Simulation summary

[PET-MAD-S 1.6+D3(BJ) (machine-learned potential)] CaSbTe₂F (#129): volume per atom = 26.5 Å^3/atom
[rev-vdW-DF2] AuLi₂S₂ (#139): volume per atom = 18.4 Å^3/atom
[r2SCAN meta-GGA] PtS (#131): volume per atom = 18.7 Å^3/atom; vs experiment: volume = 18.36 Å³/atom (diffraction)
[MACE-MPA-0 (machine-learned potential)] Sc₂In₂AlN₅ (#160), ordered R3m structure with 25% unlike-atom pairs: volume per atom = 11.5 Å^3/atom